{"compound": "monoclinic Ga3Al3NAs5", "space_group": "Pm, monoclinic", "method": "DFT-PBEsol", "average DOS within approximately ±0.4 eV of the Fermi level [states/eV per atom]": 0.037}
{"compound": "hexagonal HfMoN2 (hafnium molybdenum nitride)", "space_group": "P-6m2, hexagonal", "method": "PET-OMAD-S (machine-learned potential)", "polycrystalline shear modulus in the Voigt-Reuss-Hill approximation [GPa]": 170.9, "E_VRH [GPa]": 428.1, "elastic modulus C11 [GPa]": 515.5, "elastic modulus C12 [GPa]": 149.9, "elastic modulus C13 [GPa]": 170.8, "elastic modulus C33 [GPa]": 591.7}
{"compound": "Sn7Ge2Si7", "space_group": "P3m1", "method": "PET-MAD-S 1.6 (machine-learned potential)", "formation energy from the elements [eV/atom]": 0.17}
{"compound": "trigonal Sr3ZrTi2O9 (strontium zirconium titanium oxide)", "space_group": "P-3m1, trigonal", "system": "+0.75% biaxial strain in the (11-20) plane", "method": "DFT-PBEsol", "out-of-plane strain normal to (11-20) [%]": -0.523}
{"compound": "trigonal intermetallic Ni2Al", "space_group": "P-3m1, trigonal", "system": "+2% biaxial strain in the (11-20) plane", "method": "DFT (LDA)", "out-of-plane strain normal to (11-20) [%]": -1.464}
{"compound": "ZrNbTi2O8", "space_group": "C222", "method": "DFT-r2SCAN", "largest local spin magnetic moment μ_spin [μB]": 0.346}
{"compound": "monoclinic Zn4SbB3O10", "space_group": "Cm, monoclinic", "system": "on the lattice of Cd4SbB3O10", "method": "DFT-PBE", "remark": "doubtful", "orientationally averaged effective hole mass (harmonic average) [mₑ]": 2.675}
{"compound": "W", "space_group": "Im-3m", "system": "+2% biaxial strain in the (001) plane", "method": "DFT-PBE", "average DOS within approximately ±0.2 eV of the Fermi level [states/eV per atom]": 0.457, "Fermi velocity averaged over the Fermi surface [10⁵ m/s]": 7.965, "half-trace of the in-plane stress tensor (compression negative) [GPa]": 10.29}
{"compound": "trigonal Ga2NP", "space_group": "P-3m1, trigonal", "method": "DFT (LDA)", "volume [Å³/atom]": 12.7}
{"compound": "rhombohedral intermetallic Co2AgCu", "space_group": "R3m, rhombohedral", "method": "SevenNet-0 (machine-learned potential)", "remark": "without LO-TO splitting", "highest phonon wavenumber at q = 0 (without LO–TO splitting) [cm^-1]": 279}
{"compound": "monoclinic Na3WN3 (sodium tungsten nitride)", "space_group": "Cc, monoclinic", "system": "+1% biaxial strain in the (010) plane", "method": "DFT-PBE", "a [Å]": 13.98, "cell length b [Å]": 11.01, "lattice constant c [Å]": 6.496, "density ρ [g cm⁻³]": 4.401, "mean nearest-neighbour distance [Å]": 2.110, "distance from sodium to the closest atom in its first coordination shell [Å]": 2.366, "measured": "Na3WN3 (Cc): a = 13.81, b = 10.983, c = 6.395 Å (diffraction, on the paper's own axes)"}
{"compound": "trigonal selenium", "space_group": "P3_121, trigonal", "system": "+3% biaxial strain in the (0001) plane", "method": "PET-OMat-S+D3(BJ) (machine-learned potential)", "strain energy per atom [meV/atom]": 4.206, "half-trace of the in-plane stress tensor (compression negative) [GPa]": 0.851}